Calculated properties

r2SCAN+D4 predicts that KY(TeO₃)₂ in Pnma has a mean atomic volume of 17 Å³/atom. When it is measured, the volume is 17.39 Å³/atom (298 K, diffraction).
r2SCAN+D3 predicts that scheelite-type LiGdF₄ has a mean atomic volume of 12 Å³/atom.
HSE06 hybrid DFT gives gadolinium scandium sulfide (GdScS₃) in Pnma a mean atomic volume of 22 Å³/atom. Experimentally, it has a volume of 21.24 Å³/atom (diffraction).
HSE06+D3 predicts that nichromite (NiCr₂O₄) (remark: D3 may have made this false) has a mean atomic volume of 10 Å³/atom. In the lab, NiCr2O4 (Fd-3m) shows a volume of 10.24 Å³/atom (302 K, diffraction).
revPBE gives Li₂SO₄·H₂O in P2₁ a mean atomic volume of 11 Å³/atom. Experiment gives it a volume of 10.33 Å³/atom (diffraction).
LAK predicts that TiOCl in Pmmn has a mean atomic volume of 17 Å³/atom. As measured, TiOCl (Pmmn) has a volume of 17.14 Å³/atom (diffraction).
SCAN gives scheelite SrWO₄ in I4₁/a a mean atomic volume of 14 Å³/atom.
DFT (PBE) predicts that NaCl-type NaI has a mean atomic volume of 35 Å³/atom. As measured, NaI (Fm-3m) has a volume of 33.90 Å³/atom (diffraction).